We ran B1WC on AlBN2 [R3m] (P = 6 GPa) and found that its calculated direct gap Eg,dir is 5.288 eV.
When ZnCd3S4 [I-42m] is calculated with DSH, the calculated direct gap Eg,dir is 2.817 eV.
We ran DD-RSH-CAM on CaMg2O8Sb2 [P-3] and found that its calculated direct gap Eg,dir is 6.612 eV.
When IrPS [P213] is calculated with LDA, the calculated direct gap Eg,dir is 2.306 eV.
When CdPbSeTe [P3m1] (P = 1.5 GPa) is calculated with HSEsol (remark: doubtful: the gap is so narrow that the bands may be crossed or inverted), the calculated direct gap Eg,dir is 0.198 eV.
When KNbO3 [R-3] is calculated with HSE06, the calculated direct gap Eg,dir is 5.597 eV.
We ran LDA on S7SeSn4 [R3m] (P = 1.5 GPa) and found that its calculated direct gap Eg,dir is 0.767 eV.
When scandium silver oxide (ScAgO2) [P63/mmc] (P = 4 GPa) is calculated with GW (G₀W₀@r2SCAN), the calculated direct gap Eg,dir is 4.146 eV.
When ClCsF6 [R-3] (under biaxial strain of -0.8% in the (0001) plane) is calculated with r2SCAN+D3(BJ)-ATM, the calculated direct gap Eg,dir is 3.688 eV.
When magnesium mercury zinc telluride (Mg2HgZn3Te6) [P3m1] is calculated with HSE06, the calculated direct gap Eg,dir is 1.419 eV and the hole conductivity effective mass (directional harmonic mean) is 0.296 mₑ.
We ran PBEsol0 on BInNP [P3m1] (P = 7.5 GPa) and found that its calculated direct gap Eg,dir is 1.536 eV.
We ran HSE06 on barium metavanadate [Pbam] (in the unit cell of BaNb2O6) and found that its calculated direct gap Eg,dir is 3.073 eV.
We ran HSEsol on S2SeY2 [Immm] (in the unit cell of Sc2S2Se) and found that its calculated direct gap Eg,dir is 2.598 eV.
When In2GaAlSb4 [Cm] is calculated with HSE06, the calculated direct gap Eg,dir is 0.565 eV.
When LaCuO2 [P63/mmc] (+1% biaxial strain in the (0001) plane) is calculated with HSE06, the calculated direct gap Eg,dir is 3.920 eV.
When Ga3Al4P3As4 [R3m] is calculated with HSE06, the calculated direct gap Eg,dir is 2.051 eV.
When YSc3In2N6 [P2/m] is calculated with rVV10, the calculated direct gap Eg,dir is 0.839 eV.
When Ba2RuH6 [Fm-3m] is calculated with revTPSS, the calculated direct gap Eg,dir is 2.287 eV.
Experimentally, unstrained InSbSe3 (Pnma) has a band gap of 0.92 eV (optical measurement). When InSbSe3 [Cmc21] (-1.5% uniaxial strain parallel to [100]) is calculated with rVV10, the calculated direct gap Eg,dir is 0.861 eV.
When indium aluminum nitride (InAl2N3) [P-3m1] (+2% uniaxial strain parallel to [1-100]) is calculated with PBEsol+D3, the calculated direct gap Eg,dir is 2.815 eV.
We ran HSE12+SOC on BrCs3F2 [P-3m1] (under biaxial strain of -3% in the (10-10) plane) and found that its calculated direct gap Eg,dir is 5.786 eV.
We ran B3LYP on Ca2IN [P63/mmc] and found that its calculated direct gap Eg,dir is 4.019 eV.
We ran r2SCAN on Al2AsIn2P3 [P-4m2] (in the unit cell of In2Ga2P3As) and found that its calculated direct gap Eg,dir is 1.550 eV.
When ScGa2AlN4 [Amm2] (+1.5% uniaxial strain along [100], other dimensions held) is calculated with GW (G₀W₀@r2SCAN), the calculated direct gap Eg,dir is 3.990 eV.